{"compound": "C54 TiSi2", "space_group": "Fddd", "method": "r2SCAN+rVV10", "energy of formation [eV per atom]": -0.56, "experimental value": "formation enthalpy -160 kJ/mol (mass spectrometry)"}
{"compound": "SnF₄ (tin fluoride)", "space_group": "I4/mmm, no. 139", "method": "optB86b-vdW", "energy of formation [eV per atom]": -2.47, "experimental value": "formation enthalpy -1171 kJ/mol"}
{"compound": "CsCl-type IrAl", "method": "revPBE", "energy of formation [eV per atom]": -0.92, "experimental value": "formation enthalpy -185 kJ/mol (give or take 0.018, by direct synthesis calorimetry)"}
{"compound": "intermetallic ScCu₂", "space_group": "I4/mmm, no. 139", "method": "AM05", "energy of formation [eV per atom]": -0.23}
{"compound": "FeAl2O4", "space_group": "Fd-3m", "method": "r2SCAN", "energy of formation [eV per atom]": -2.72, "experimental value": "formation enthalpy -1966.5 kJ/mol"}
{"compound": "CdCl2-type NiI₂", "method": "rev-vdW-DF2", "energy of formation [eV per atom]": -0.12, "experimental value": "formation enthalpy -90 kJ/mol (trigonal, 298 K)"}
{"compound": "NaCl-type ThN", "method": "revPBE", "energy of formation [eV per atom]": -1.41, "experimental value": "formation enthalpy -93.5 kcal/mol (single crystal, 298 K)"}
{"compound": "IrAs₃ (iridium arsenide)", "space_group": "Im3̄, no. 204", "method": "SCAN", "energy of formation [eV per atom]": -0.53}
{"compound": "SeO2", "space_group": "P42/mbc", "method": "r2SCAN", "energy of formation [eV per atom]": -0.70, "experimental value": "formation enthalpy -230 kJ/mol (298 K)"}
{"compound": "intermetallic Lu₅Sn₃", "space_group": "P6₃/mcm, no. 193", "method": "OFR2", "energy of formation [eV per atom]": -0.72}
{"compound": "B2 ScIr", "method": "HSEsol", "energy of formation [eV per atom]": -1.21, "experimental value": "formation enthalpy -180 kJ/mol (give or take 0.031, by direct synthesis calorimetry)"}
{"compound": "AlB2-type CrB2", "space_group": "P6/mmm", "method": "r2SCAN+D4", "energy of formation [eV per atom]": -0.39, "experimental value": "formation enthalpy -30 kcal/mol (hexagonal)"}
{"compound": "α-Sb₅O₇I", "method": "RPBE", "remark": "it relaxed far from the starting structure", "energy of formation [eV per atom]": -1.10}
{"compound": "CsNbB₂O₆", "space_group": "Pmn2₁, no. 31", "method": "r2SCAN+D4", "energy of formation [eV per atom]": -2.73}
{"compound": "LiSrAl3N4", "space_group": "P-1", "method": "r2SCAN+D3", "energy of formation [eV per atom]": -1.43}
{"compound": "LaRh", "space_group": "Cmcm", "method": "rVV10", "energy of formation [eV per atom]": -0.73, "experimental value": "formation enthalpy -113 kJ/mol (298 K, high temperature calorimetry)"}
{"compound": "2H-WSe₂", "space_group": "P6₃/mmc, no. 194", "method": "HSE06", "energy of formation [eV per atom]": -0.63, "experimental value": "formation enthalpy -0.64 eV per atom (at 298 K)"}
{"compound": "SrBi₂O₆ (strontium bismuth oxide)", "space_group": "P3̄1m, no. 162", "method": "r2SCAN+D3", "energy of formation [eV per atom]": -1.53}
{"compound": "CaTa4O11", "space_group": "P6322", "method": "SCAN", "energy of formation [eV per atom]": -3.19}
{"compound": "rock-salt RbI", "method": "r2SCANh", "energy of formation [eV per atom]": -1.76, "experimental value": "formation enthalpy -328 kJ/mol (298 K)"}
{"compound": "ZrCl3", "space_group": "P63/mcm", "method": "HSE06+D3", "energy of formation [eV per atom]": -1.99, "experimental value": "ZrCl3 (ZrI3 type): formation enthalpy -710 kJ/mol, or -1.84 eV/atom"}
{"compound": "cubic NaClO₃", "method": "rev-vdW-DF2", "energy of formation [eV per atom]": -0.76, "experimental value": "formation enthalpy -366 kJ/mol (298 K)"}
{"compound": "cerussite (PbCO₃)", "space_group": "Pnma, no. 62", "method": "B3LYP", "energy of formation [eV per atom]": -1.47, "experimental value": "formation enthalpy -699.1 kJ/mol (orthorhombic, 298 K)"}
{"compound": "pyrochlore Nd₂Zr₂O₇", "method": "RPBE", "energy of formation [eV per atom]": -3.25, "experimental value": "formation enthalpy -4122 kJ/mol, or -3.8835 eV/atom (298 K)"}